[RPBE] w-boron nitride, (10-10)-oriented surface, 11.0 Å thick film: calculated smallest direct gap = 4.665 eV [observed: BN (hexagonal (layered), P63/mmc): smallest direct gap = 6.42 eV (film, 300 K, photocurrent excitation spectroscopy)]